Co1 Ge2 Ni1 (space group Pmc21) (ε_biax = +2% in the (100) plane) was studied in CHGNet 0.3.0 (machine-learned potential), where its strain energy Es equals 2.289 meV/atom and its mean biaxial stress (tension positive) equals 1.300 GPa.

Within r2SCAN+rVV10, MoSeS (molybdenum sulfide selenide) (space group C2/m) (ε_biax = +1% in the (100) plane) is found to have a hole effective mass mh* harmonically averaged over directions of 0.776 m0.

Within HSE06 hybrid DFT, Al1 As2 In2 P1 (space group Imm2) is found to have a calculated bandgap energy of 1.09 eV.

ScGa3O6 (space group Cm) was studied in PW91 (remark: doubtful), where its hole effective mass mh* harmonically averaged over directions equals 1.109 m0.

Cu1 H2 Na1 O2 (space group P-4m2) was studied in DFT (PBE), where its unit cell dimension a equals 4.314 Å, its c lattice constant equals 3.318 Å, its density ρ equals 3.241 g/cc and its average nearest-neighbor distance equals 1.400 Å.

Cl2 Mn3 Na2 P2 (space group C2/c) was studied in DFT (PBEsol), where its density ρ equals 3.568 g/cc, its average nearest-neighbor distance equals 2.454 Å, its unit cell dimension a equals 5.553 Å, its b lattice parameter equals 24.57 Å, its c lattice constant equals 5.406 Å and its lattice angle β of the conventional cell equals 119.9 °.

Within PET-OMat-S (machine-learned potential), Be12V (space group I4/mmm) (+0.5% biaxial strain in the (001) plane) is found to have a strain energy Es of 0.418 meV/atom and a mean biaxial stress (tension positive) of 1.601 GPa.

Within SCAN, TaO2 (tantalum dioxide) (space group I41/amd) (remark: doubtful: it includes the strain energy of another functional's geometry) is found to have a formation energy per atom of -2.77 eV/atom.

Ba1 Bi1 Sr1 (space group Imm2) was studied in DFT (PBE), where its longest Bi bond length in the first coordination shell equals 3.819 Å.

Within PET-OMat-S (machine-learned potential), CoGe (space group Pnma) is found to have a V/N of 13.3 Å^3/atom.

Within PBE+D3(BJ), Mo1 S4 Ti1 (space group P-6m2) (ε_biax = -1.5% in the (0001) plane) is found to have a strain along the (0001) plane normal of 0.487 %.

Within r2SCAN+D3(BJ)-ATM+SOC, GaAl2Sb3 (space group P3m1) (+2.4% biaxial strain in the (10-10) plane) is found to have a strain energy Es of 11.65 meV/atom and a mean biaxial stress (tension positive) of 2.613 GPa.

Experiment gives TiNiO3 (R-3) an ordered moment of 2.25 μB (ilmenite, for Ni). Within DFT (PBE), ilmenite TiNiO3 (space group R-3) is found to have a largest atomic spin magnetic moment of 1.534 Bohr magnetons.

SnGe3 (space group P63mc) (-3% uniaxial strain along [0001]) was studied in r2SCAN meta-GGA, where its mean transverse strain ε_trans equals 0.536 %.

Experiment gives Li (P63/mmc) a volume of 21.34 Å³/atom (78 K, diffraction). hcp lithium metal was studied in PBE+D3, where its V/N equals 18.9 Å^3/atom.

Within DFT (PBEsol), IrCuAl (space group F-43m) is found to have a density of states within about 0.2 eV of the Fermi energy of 0.453 states/eV per atom and an average electron speed at the Fermi level of 4.958 10⁵ m/s.

Ge1 O6 Zr2 (space group C222) was studied in rigid-ion Morse (force field), where its bulk modulus equals 86 GPa.

Within r2SCAN meta-GGA, Pd3Ag2CuSn2 (space group Pmm2) is found to have a density of states within about 0.2 eV of the Fermi energy of 0.349 states/eV per atom.

Experiment gives unstrained CuO (C2/c) a volume of 10.11 Å³/atom (diffraction). Within vdW-DF-cx, CuO (cupric oxide) (space group P42/mmc) (ε_biax = +3% in the (001) plane) is found to have a V/N of 11.3 Å^3/atom.

PbSiC2 (space group Pmm2) (at 0.5 GPa) was studied in DFT-LDA, where its density of states within about 0.2 eV of the Fermi energy equals 0.289 states/eV per atom and its average electron speed at the Fermi level equals 7.969 10⁵ m/s.

A nanosheet of TaSe2 (tantalum diselenide) was studied in DFT (PBEsol), where its formation energy per atom equals -0.81 eV/atom.

Ge2SnTiO6 (space group Amm2) was studied in LAK (remark: doubtful: it includes the strain energy of another functional's geometry), where its formation energy per atom equals -1.92 eV/atom.

Within revPBE, monoclinic Nb6C5 (space group C2/m) (-2.4% uniaxial strain along [100]) is found to have a density of states within about 0.4 eV of the Fermi energy of 0.354 states/eV per atom.

Within DFT (PBE), Hf1 Nb1 Si2 (space group Cmmm) is found to have a V/N of 16.7 Å^3/atom.